Computed values

1. Pt11Al5 in P2/m: r2SCAN shear modulus 94.5 GPa, Young's modulus 250 GPa, Poisson ratio 0.32, density 16.2 g/cm³, hydrostatic bulk modulus 232 GPa, universal anisotropy index 0.33
2. Fe3NiSi4 in R3: r2SCAN nearest neighbours (Fe–Si) 2.26 Å, nearest neighbours (Ni–Si) 2.31 Å
3. magnesium palladium silicide (MgPdSi) in P21/c: r2SCAN bulk modulus 102 GPa
4. Fe2Sn13 intermetallic in P-1: HSE06 calculated band gap 0.00 eV
5. SrY2Mg intermetallic in P4mm: r2SCAN formation energy 0.04 eV per atom
6. Y2Pt3AgGa4 in P-4m2: r2SCAN formation energy -0.89 eV per atom
7. strontium cerium thorium phosphide (Sr4CeTh3P8) in R-3m: r2SCAN+rVV10 formation energy -1.59 eV per atom
8. CaBi3 intermetallic in Cmcm: r2SCAN+rVV10 nearest neighbours (Bi–Bi) 3.15 Å, nearest neighbours (Ca–Bi) 3.31 Å
9. cesium cerium scandium sulfide (Cs2CeSc2S6) in C2/m: r2SCAN+rVV10 formation energy -2.04 eV per atom
10. La2TcPt3Si4 in P-4m2: r2SCAN unscreened plasma energy of free electrons 3.39 eV, least unscreened plasma energy over polarisations 1.84 eV, lowest plasmon 16.25 eV, sunlight absorbed by an opaque piece 47 %, daylight through a 10 nm film 26 %, width of hyperbolic range 0.00 eV
11. Er2Mg3Ru intermetallic in P4/mmm: r2SCAN unscreened plasma energy of free electrons 4.91 eV, lowest plasmon 12.39 eV, plasmonic quality −ε1/ε2 at 633 nm 0.58, sunlight absorbed by an opaque piece 33 %, daylight through a 10 nm film 23 %, width of hyperbolic range 0.00 eV
12. rubidium lithium niobium oxide (RbLi6NbO6) in R-3m: r2SCAN electron effective mass 5.40 electron masses
13. La2Zn3In5 intermetallic in Ibam: r2SCAN volume 23.8 Å³ per atom
14. zinc-blende AlN: GW (G0W0 from r2SCAN) calculated least direct gap 6.30 eV, quasiparticle weight at valence top 0.80, quasiparticle weight at conduction bottom 0.84; vs experiment: AlN (F-43m): smallest direct gap = 5.93 eV (film, spectroscopic ellipsometry)
15. SrFe4Sb12 in Im-3: r2SCAN electrons per atom (filled shells, Fe 3d) 7.0, band centre from the Fermi level (filled shells, Fe 3d) -1.77 eV, electrons per atom (filled shells, Sb 5s) 1.7, band centre from the Fermi level (filled shells, Sb 5s) -9.36 eV, electrons per atom (filled shells, Sb 5p) 3.4, band centre from the Fermi level (filled shells, Sb 5p) -3.12 eV
16. LaAu3Ga4 intermetallic in P4/mmm: r2SCAN electrons per atom (filled shells, Ga 4s) 1.2, band centre from the Fermi level (filled shells, Ga 4s) -6.47 eV, electrons per atom (filled shells, Ga 4p) 2.1, band centre from the Fermi level (filled shells, Ga 4p) -3.70 eV
17. Nb2MnRh9 in P4/mmm: r2SCAN electrons per atom (filled shells, Nb 4d) 4.0, band centre from the Fermi level (filled shells, Nb 4d) -3.21 eV, electrons per atom (filled shells, Mn 3d) 5.5, band centre from the Fermi level (filled shells, Mn 3d) -2.82 eV, electrons per atom (filled shells, Rh 4d) 8.2, band centre from the Fermi level (filled shells, Rh 4d) -2.91 eV
18. Hf2ZrPt in P4/mmm: r2SCAN reflectance (450 nm) 55 %, reflectance (550 nm) 63 %, reflectance (633 nm) 66 %, reflectance (650 nm) 66 %
19. La2Pt4GeAs3 in P-4m2: r2SCAN resistivity times mean free path along worst axis 34.1 ×10⁻¹⁶ Ω m²
20. Ti12RhAl3 intermetallic in P4/mmm: r2SCAN magnetic moment 0.00 μB per atom
21. sodium copper mercury fluoride (Na2CuHgF6) in P21/c: r2SCAN+U largest spin moment within a sphere 0.79 μB, best other order less best altermagnet -0.6 meV per magnetic atom
22. In7Ga5 intermetallic in Pmm2: r2SCAN states at the Fermi level per eV per atom of its element (In 5s) 0.13, states at the Fermi level per eV per atom of its element (In 5p) 0.27, states at the Fermi level per eV per atom of its element (Ga 4s) 0.12, states at the Fermi level per eV per atom of its element (Ga 4p) 0.30
23. Eu3NbO6 in P21/c: r2SCAN gap slope with pressure 1.2 meV/GPa, calculated gap slope with log volume -0.17 eV, calculated least direct gap slope with log volume -0.22 eV, log moment slope with log volume 0.01, hydrostatic bulk modulus 138 GPa
24. LaPd2Bi2 intermetallic in P21/m: r2SCAN+rVV10 formation energy -0.72 eV per atom